C14 W2Co3Si was studied in PBE, where its maximum local spin moment equals 0.000 μB.
Ti2SiGe [Pmmm] (+1.2% biaxial strain in the (100) plane) was studied in PBE, where its volume per atom equals 16 Å3/atom.
Within PBEsol, ordered Ga0.5Al0.5As0.75Sb0.25 [Pm] is found to have a lowest optical-branch frequency at the BZ center (negative for an imaginary mode) of 58.08 cm-1.
Within HSE06@PBE, Ga2AlP3 [P6_3mc] is found to have a calculated lowest direct band-gap energy E_dir of 2.410 eV.
ordered Ga0.75Al0.25N [Cm] was studied in PET-MAD-S 1.6 (machine-learned potential), where its volume per atom equals 11 Å3/atom.
Within PBEsol, L11 NiCu (+2% biaxial strain in the (0001) plane, other dimensions held) is found to have a mean nearest-neighbor separation of 2.501 Å, a shortest Cu–X distance (X in the first shell) of 2.501 Å and a distance from Cu to its farthest first-shell neighbor of 2.523 Å.
Within PBEsol, orthorhombic perovskite LaGaO3 is found to have an enthalpy of formation of -2.8 eV/atom.
Within PBE, HfSi [Cmmm] (on the lattice of TiSi) is found to have a DOS within ~0.2 eV of EF of 0.322 states/eV per atom.
Eu6Zn23Si [Fm-3m] was studied in PBE+U, where its enthalpy of formation equals -0.2 eV/atom.
Within PBEsol, VAg3 [Pm-3m] (-1% uniaxial strain along [111]) is found to have a magnetic moment of 0.9 μB/atom.
CoPtNi2Si4 [Pm] was studied in r²SCAN+rVV10 (remark: doubtful: it includes the strain energy of another functional's geometry), where its enthalpy of formation equals -0.5 eV/atom.
Within PBE+D4, ordered Mg0.5Zn0.5Se [R3m] is found to have a calculated bandgap of 1.5 eV.
trirutile-type MgTa2O6 was studied in GLLB-SC, where its reciprocal of the direction-averaged inverse hole effective mass equals 2.004 m₀.
Within PBEsol, ordered Sc0.6In0.4N [R-3m] (-3.6% uniaxial strain along [0001], other dimensions held) is found to have a calculated lowest direct band-gap energy E_dir of 1.940 eV.
Within rev-vdW-DF2, PtMoSe4 [P3m1] is found to have a volume per atom of 21 Å3/atom.
Within PBE, ordered Mg0.25Hg0.5Zn0.25O [Pmmm] (at 3 GPa) is found to have a lattice parameter a of 3.311 Å, a lattice parameter b of 4.614 Å, a unit-cell edge length c of 6.602 Å, a crystallographic density Dx of 9.134 g cm⁻³ and a mean nearest-neighbor separation of 2.307 Å.
As measured, Sn (I41/amd) has a volume of 27.05 Å³/atom (diffraction). Sn [P6_3/mmc] was studied in PET-OMat-S (machine-learned potential), where its volume per atom equals 37 Å3/atom.
Within WC, Cu6PbO5 [I4mm] is found to have a volume per atom of 12 Å3/atom.
Within rVV10, SnSTe [P3m1] is found to have a volume per atom of 28 Å3/atom.
Experiment gives SiO2 (P3221) a band gap of 9.0 eV (quartz, approximate). alpha-quartz SiO2 [P3_221] was studied in HSE03, where its calculated bandgap equals 7.4 eV.
Within PBE+D3(BJ)+SOC, Ga4Al2N5P [P3m1] (+2.4% biaxial strain in the (0001) plane) is found to have a calculated bandgap of 0.0 eV.
Within r2SCAN, NaTiNI [R3m] is found to have a DOS within ~0.2 eV of EF of 0.231 states/eV per atom, a mean carrier speed at the Fermi energy of 2.483 10⁵ m/s, a spin polarisation near the Fermi level of 87.89 % and a maximum local spin moment of 0.859 μB.
An ultrathin sheet of ordered W0.75Mo0.25S1.75Te0.25 (+2.4% biaxial strain in its plane) was studied in r2SCAN, where its effective mass of electrons equals 0.32 m₀.
Within SevenNet-l3i5 (machine-learned potential), Ag2Cu3Se4 [P-43m] (-1.6% biaxial strain in the (001) plane) is found to have a volume per atom of 22 Å3/atom.
Nb2AsP [Imm2] was studied in PBE (remark: doubtful: it includes the strain energy of another functional's geometry), where its enthalpy of formation equals -0.8 eV/atom.
Within PBE, Co2NiCu [Pmm2] is found to have a magnetic moment of 1.0 μB/atom.
GaBNP [P-6m2] (-1% biaxial strain in the (0001) plane) was studied in PET-OMat-S+D3(BJ) (machine-learned potential), where its volume per atom equals 15 Å3/atom.
PdNiSi2 [Pm] was studied in PBEsol, where its DOS within ~0.4 eV of EF equals 0.287 states/eV per atom.
Within r2SCAN, CuZr [Cmcm] (-1.5% biaxial strain in the (100) plane) is found to have a DOS within ~0.2 eV of EF of 0.959 states/eV per atom, a mean carrier speed at the Fermi energy of 2.523 10⁵ m/s, an E(ε) − E(0) of 4.506 meV/atom and a mean biaxial stress (tension positive) of -2.539 GPa.
Mg6S2Se3Te [P3m1] was studied in LDA, where its crystallographic density Dx equals 3.163 g cm⁻³, its mean nearest-neighbor separation equals 2.501 Å, its lattice parameter a equals 4.163 Å, its unit-cell edge length c equals 20.09 Å and its Mg-site bond length averaged over the 4 nearest neighbours equals 2.541 Å.
Within LDA, L12 PdFe3 [Pm-3m] (spins ferromagnetic) is found to have a magnetic moment of 2.1 μB/atom.
MnFeCo2 [P4mm] was studied in PBEsol (remark: doubtful), where its DOS within ~0.2 eV of EF equals 1.499 states/eV per atom, its mean carrier speed at the Fermi energy equals 2.599 10⁵ m/s, its spin polarisation near the Fermi level equals -16.47 % and its maximum local spin moment equals 1.522 μB.